When MnN (θ, tetragonally distorted rocksalt, I4/mmm) is measured, the ordered moment is 3.3 μB (for Mn, 298 K, neutron powder diffraction). Calculations on MnN (space group I4/mmm) with HISS yield a largest spin moment on one atom of 3.661 μB. Experimentally, CrKS2 (R-3m) has an ordered moment of 3.04 μB (for Cr, by neutron scattering). With mBEEF, we obtain for CrKS<sub>2</sub> (space group P-3m1) a largest spin moment on one atom of 3.128 μB. With HLE16, we obtain for Na₃CoO₂ (space group P4₂/mnm, No. 136) a largest spin moment on one atom of 1.960 μB. Calculations on the (100) surface of YFeF6 (space group C2/m) (10.5 Å film) with DFT-LDA yield a largest spin moment on one atom of 4.281 μB. In the lab, Fe4Bi2O9 (Pbam) shows an ordered moment of 3.73 μB (single crystal, for Fe, 15 K, single-crystal neutron diffraction). Calculations on Fe<sub>4</sub>Bi<sub>2</sub>O<sub>9</sub> (space group Pbam) with r2SCAN meta-GGA (remark: not the ground state) yield a largest spin moment on one atom of 4.080 μB. With HSE06 hybrid DFT, we obtain for Ba4Mn3NiAs4N2 (space group P1) (remark: doubtful) a largest spin moment on one atom of 4.143 μB. With AM05, we obtain for a monoclinic wolframite-type WCuO<sub>4</sub>(001) slab (space group P2/c) (10.0 Å film) (remark: not the ground state; doubtful: the smearing may have much effect on the result) a largest spin moment on one atom of 0.010 μB. With HSE06 hybrid DFT, we obtain for a PuOBr(100) slab (space group P4/nmm) (10.1 Å film) a largest spin moment on one atom of 4.354 μB. Calculations on AlFeLa<sub>2</sub>O<sub>6</sub> (space group C2/m) with DFT (PBEsol) yield a largest spin moment on one atom of 3.771 μB. With r2SCAN+rVV10, we obtain for Mo<sub>2</sub>FeCsO<sub>8</sub> (space group P-3) (remark: not the ground state) a largest spin moment on one atom of 4.076 μB. Calculations on MnMgTe<sub>2</sub> (space group P-4m2) with HSE06 hybrid DFT (remark: not the ground state) yield a largest spin moment on one atom of 4.489 μB. Calculations on V substituting for Ti (site 2 of 2) in Ca3LaTi4O12 (space group Pm) (1 in 8) with DFT (PBEsol) (remark: doubtful: two programs disagree under PBEsol) yield a largest spin moment on one atom of 1.274 μB. Calculations on FeRaLiF<sub>6</sub> (space group P312) with AM05+U yield a largest spin moment on one atom of 4.491 μB. With r2SCAN meta-GGA, we obtain for Re substituting for Nb in ferroelectric LiNbO3 (space group R3c) (1 in 8) (remark: doubtful) a largest spin moment on one atom of 1.000 μB. Calculations on the (100) surface of Cs2NiBr5 (space group I4mm) (11.3 Å film) with r2SCAN meta-GGA yield a largest spin moment on one atom of 0.949 μB. Calculations on the (110) surface of ScCo (space group Pm-3m) (6.5 Å film) with DFT (PBEsol) yield a largest spin moment on one atom of 0.045 μB.